First-principles data

formula & space group & system & functional & remark & result & experiment \\
\hline
Cu₃AsSe₄ & P-43m & 0.5 GPa & LDA & - & volume 21 Å³/atom & - \\
PbLaKSeTe₂ & Cmcm & - & r²SCAN & doubtful & mean electronic relative permittivity 6.851; long-wavelength refractive index (mean over directions) 2.618 & - \\
CdBeSSe & P3m1 & - & PET-MAD-S 1.6 (machine-learned potential) & - & formation energy -0.8 eV/atom & - \\
Lu₂TiO₅ & Cmcm & - & HISS & - & computed band gap 5.6 eV & - \\
CaMg₂Sb₂ & P-3m1 & 4 GPa & PBEsol & - & volume 26 Å³/atom & CaMg2Sb2 (P-3m1) at ambient pressure: volume 28.51 Å³/atom (diffraction) \\
Cr₂GaC & R3m & - & MACE-MPA-0 (machine-learned potential) & - & elastic constant C44 55.83 GPa; Poisson's ratio (Hill average) 0.306; longitudinal speed of sound in a polycrystal 6.379 km/s; transverse speed of sound in a polycrystal 3.372 km/s; elastic Debye temperature 501.5 K & - \\
BaSrBiVO6 & R3 & - & SCAN & - & computed smallest direct gap 1.858 eV & - \\
Ga₆N₅As & P31m & - & PBEsol & doubtful & mean electronic relative permittivity 7.578; long-wavelength refractive index (mean over directions) 2.753 & - \\
Sr₂MgPbS₄ & P2/m & - & PET-OMAD-S (machine-learned potential) & - & volume 24 Å³/atom & - \\
MgZn₃S₂Te₂ & R3m & - & PET-OMAD-S (machine-learned potential) & - & formation energy -0.6 eV/atom & - \\
BaInP & P3m1 & - & PET-OMAD-S (machine-learned potential) & - & lowest optical phonon at the zone centre (negative if imaginary) 92.33 cm⁻¹ & - \\
KBaSb & P63/mmc & - & HSE06 & - & computed smallest direct gap 0.984 eV & - \\
NbIrRhPt & Pmmm & - & r²SCAN & - & phonon-limited resistivity at 300 K 18 μΩ cm & - \\
Au2MgSiSe2Te2 & C2 & - & PBEsol & - & transverse speed of sound in a polycrystal 1.276 km/s; elastic Debye temperature 143.2 K & - \\
zinc-blende AlAs & - & (001) in-plane biaxial strain of -1.5% & r²SCAN & - & lowest optical phonon at the zone centre (negative if imaginary) 364.3 cm⁻¹; mean lattice thermal conductivity at 300 K 103.0 W/(m K); lattice thermal conductivity across the c axis at 300 K 101.2 W/(m K); lattice thermal conductivity along the c axis at 300 K 106.5 W/(m K); mean lattice thermal conductivity at 300 K with a single isotope of each element 103.0 W/(m K) & unstrained AlAs (sphalerite, F-43m): thermal conductivity 84 W/(m K) (300 K); unstrained AlAs (zincblende, F-43m): thermal conductivity 91 W/(m K) (298 K) \\
Ba2LaSbO6 & R-3 & - & r²SCAN & - & density 6.486 g/cm³; mean distance to the nearest neighbour 2.192 Å; lattice constant a 6.140 Å; lattice constant c 14.85 Å; mean distance from the Sb site to its 6 nearest neighbours 1.999 Å & - \\